Simulation summary

When L12 TiCo3 (Pm-3m) is calculated with DFT-r2SCAN (remark: doubtful), the lattice constant a is 3.588 Å, the density is 8.078 g/cm³, the mean distance to the nearest neighbour is 2.537 Å and the mean distance from Ti to its 12 nearest neighbours is 2.537 Å. In the lab, it shows a = 3.612 Å (295 K).
When MgNiSc2 (P4/mmm) is calculated with PET-OMat-S (machine-learned potential), the elastic constant C44 is 45.26 GPa, the Poisson's ratio (Hill average) is 0.281, the longitudinal speed of sound in a polycrystal is 5.358 km/s, the transverse speed of sound in a polycrystal is 2.958 km/s and the elastic Debye temperature is 362.9 K.
When chlorine substituting for tellurium (ClTe) in LiLuSTe (P3m1) (1 in 9) is calculated with DD-RSH-CAM (remark: doubtful), the net spin moment of the cell is 1 μB.
We ran DFT-HSE06 on the (10-10) face of LiTe2Ti (P-3m1) (10.1 Å film) and found that its magnetic moment is 0.25 μB/atom.
When NbO4Rh (P2/c) is calculated with DFT-r2SCAN, the theoretical band gap is 0.76 eV.
When antimony substituting for selenium (SbSe) (site 1 of 3) in Mo2Nb2S5Se3 (P1) (1 in 6) is calculated with rVV10, the density of states within about 0.4 eV of the Fermi level is 0.597 states/eV per atom.
When silver substituting for platinum (AgPt) (next to 8 Pt, 2 Sb and 2 Zn) in Pt6SbZn (P4/mmm) (1 in 24) is calculated with DFT-r2SCAN, the density of states within about 0.4 eV of the Fermi level is 0.439 states/eV per atom.
We ran DFT-r2SCAN on the (101) face of CuIrRu (P4/nmm) (10.4 Å film) and found that its mean distance to the nearest neighbour is 2.549 Å, its distance between the film's outermost nuclei is 9.276 Å and its shortest distance between two atoms is 2.448 Å.
We ran DFT-r2SCAN on the (110) face of CaCu2Ga4Y (Amm2) (3.6 Å film) and found that its work function is 3.08 eV.
We ran DFT-HSE06 on the (001) face of Ru4Sn6Y (I-42m) (14.7 Å film) and found that its work function is 4.72 eV.
When a neutral vacant antimony site (VSb) in Ag2BiK4Sb (Amm2) (32-atom cell) is calculated with DFT-HSE06 (remark: doubtful), the net spin moment of the cell is 1 μB.
When the (100) surface of La2Ni2Sn (P4/mbm) (11.2 Å film) is calculated with DFT-PBEsol, the work function is 2.55 eV.
We ran DFT-PBEsol on the (100) face of BiOS (I4/mmm) (3.9 Å film) and found that its ionization potential is 5.26 eV.
We ran DFT-r2SCAN on the (010) surface of Ti2Ni2GeSi (Pmc21) (14.0 Å film) and found that its theoretical band gap is 0.00 eV.
When the (001) face of AgCu3 (Imma) (14.8 Å film) is calculated with DFT-PBEsol (remark: doubtful), the density of states within about 0.2 eV of the Fermi level is 0.305 states/eV per atom.
When the (001) face of Nb9Ta2 (C2/m) (18.6 Å film) is calculated with r2SCAN+SOC, the density of states within about 0.2 eV of the Fermi level is 1.313 states/eV per atom.
We ran DFT-r2SCAN on a neutral vacant silver site (VAg) (site 1 of 2) in Ag3Sn (I4/mmm) (32-atom cell) and found that its density of states within about 0.4 eV of the Fermi level is 0.257 states/eV per atom.
When neutral antisite gallium on the aluminum sublattice (GaAl) (next to 4 P) in Al3AsGa3P5 (P2) (24-atom cell, from the pure elements) is calculated with WC, the formation energy is 0.42 eV.
When Zr3TiSe8 (P-3m1) is calculated with DFT (LDA) (remark: doubtful: it includes the strain energy of another functional's geometry), the energy of mixing from TiSe2 and ZrSe2 in the P-3m1 structure is 16.97 meV/atom.
When AlAsGa2InP3 (Pm) is calculated with DFT-HSE06, the mean distance from Ga to its 4 nearest neighbours is 2.414 Å and the mean distance from Al to its 4 nearest neighbours is 2.393 Å.
We ran DFT-r2SCAN on the (110) face of AlO2Rb (I-42d) (11.9 Å film) and found that its surface energy is 1.28 J/m2.
When GaHO3S (P-1) is calculated with DD-r2SCANH, the theoretical band gap is 7.53 eV.
When neutral antisite zinc on the hafnium sublattice (ZnHf) (site 1 of 2) in AuC2Hf4Zn (P-6m2) (32-atom cell) is calculated with DFT-HSE06, the density of states within about 0.4 eV of the Fermi level is 0.469 states/eV per atom.
When tungsten substituting for titanium (WTi) in CuTi3 (Pm-3m) (1 in 24) is calculated with DFT-r2SCAN, the lattice constant a is 3.958 Å, the mean distance from the doped site to its 12 nearest neighbours is 2.775 Å and the change in volume per atom is -0.399 %.